ZnSiSb2 in P3m1; DFT (LDA); density of states within about 0.2 eV of the Fermi level: 0.284 states/eV per atom
2H-WS2, sheet, 2 layers; rev-vdW-DF2; theoretical smallest direct gap: 1.845 eV [observed: WS2 (P63/mmc): smallest direct gap 1.97 eV (roughly, as the A exciton's energy, at an unstated temperature, by spectroscopic ellipsometry, on exfoliated multilayer flakes)]
frohbergite (FeTe2), (010) slab, 9.4 Å film; SevenNet-0 (machine-learned potential); surface energy: 0.57 J/m²
(0001) Mn3Sn surface in P63/mmc, 8.6 Å film; DFT (LDA); density of states within about 0.2 eV of the Fermi level: 1.386 states/eV per atom; spin polarisation near the Fermi level: -1.57 %; largest spin moment on one atom: 2.609 μB
TlVO3 in Pbcm, (010) surface, 16.4 Å film; AM05; electron affinity: 4.02 eV
La3YO6 in P3m1; DFT-PBEsol; lattice constant a: 3.846 Å; lattice constant c: 11.95 Å
SrCa3As2H2 in Fmmm; DFT-PBEsol; volume: 22.4 Å³ per atom
(101) BaNi2P2 surface in I4/mmm, 3.8 Å film; DFT-PBE; mean distance to the nearest neighbour: 2.363 Å; distance between the film's outermost nuclei: 2.493 Å; shortest distance between two atoms: 2.168 Å